compound	space group	case	method	remark	result	expt.
Ni3Ag3Sn2	Pmm2, #25	-	MACE-MPA-0 (machine-learned potential)	without LO-TO splitting	highest zone-center phonon frequency 187 cm⁻¹	-
silica	P6222, #180	[0001]–[11-20] shear strain: +2.4%	GGA-PBEsol	-	mean distance to the nearest neighbour 1.618 Å; shortest distance from Si to its first shell of neighbours 1.616 Å; longest distance from Si to its first shell of neighbours 1.621 Å	-
trimolybdenum phosphide	I-42m, #121	-	AM05	-	density of states within about 0.4 eV of the Fermi level 0.683 states/eV per atom	-
Ga2TeSe	P3m1, #156	[11-20] axis strained uniaxially by +0.8%	PBE+D3(BJ)	-	energy relative to the unstrained cell 0.337 meV/atom; uniaxial stress, positive in tension 0.557 GPa	-
sinoite (disilicon dinitride oxide)	-	(001)-plane biaxial strain: +3%, cell clamped out of plane	HSE06@PBE	-	computed smallest direct gap 6.005 eV	-
trigonal lithium niobate	-	(11-20) biaxial strain, ε = +1.5%	GGA-PBEsol	doubtful	mean electron effective mass 1.25 electron masses	-
B1 thallium chloride	-	-	WC	-	volume 31 Å³ per atom	TlCl (Pm-3m): volume = 29.68 Å³/atom (diffraction)
MoSSe	P3m1, #156	(0001) biaxial strain, ε = -0.5%	PBE+D3(BJ)	-	lattice constant a 3.195 Å; lattice constant c 24.83 Å; density 6.264 g/cm³; mean distance to the nearest neighbour 2.451 Å; shortest distance from Se to its first shell of neighbours 2.512 Å; longest distance from Se to its first shell of neighbours 2.521 Å	MoSSe (P3m1): a = 3.25 Å (film, 1 layer, 13 K, STM height profile)
Cu3Au-type LiAu3	-	-	RPBE	-	volume 17 Å³ per atom	volume = 15.68 Å³/atom (diffraction)
HfWCN	P4/mmm, #123	-	GGA-PBE	-	computed band gap 0.0 eV	-
Na2Ga2Se3Te	P3m1	-	PBE+D3	doubtful: it includes the strain energy of another functional's geometry	formation energy -0.6 eV per atom	-
SnGeSi4N8	R3m, #160	-	PET-MAD-S 1.6 (machine-learned potential)	-	lowest optical phonon at the zone centre (negative if imaginary) 185.8 cm⁻¹	-